DFT results

SiO2 in I-42d, #122 by non-SCC DFTB (tight binding) => mean atomic volume 14 Å³/atom; vs observed: SiO2 (P3121): volume 12.62 Å³/atom (diffraction)
KSbO2 in C2/c, #15 by r2SCAN meta-GGA => mean atomic volume 19 Å³/atom
LaIr2Al2 in I4/mmm, #139 by DFT (PBEsol) => mean atomic volume 19 Å³/atom
Cu2SbAsS8 in C2 by r2SCAN+D3(BJ)-ATM+SOC => mean atomic volume 25 Å³/atom
RbGaSbH in P3m1 by SevenNet-0+D3(BJ) (machine-learned potential) => mean atomic volume 26 Å³/atom
SiGeCl4 in Pmn21 by SCAN+rVV10 => mean atomic volume 28 Å³/atom
Cs2CdGeCl6 in Fm-3m, #225 by vdW-DF3-opt2 => mean atomic volume 29 Å³/atom
Ge3InGaTe6 in R3m, #160 by DFT-LDA => mean atomic volume 27 Å³/atom
Sc3HfZr2Ni6 in C2/m, #12, +2% biaxial strain parallel to (001) by DFT (PBEsol) => mean atomic volume 16 Å³/atom
Cs2PbClI5 in I4mm by PET-OMat-S (machine-learned potential) => mean atomic volume 47 Å³/atom
La6Al3ZnCd2 in Cmmm, #65 by r2SCAN+D4+SOC => mean atomic volume 28 Å³/atom
HfZr3N4Se2 in Cm, #8 by r2SCAN meta-GGA => mean atomic volume 15 Å³/atom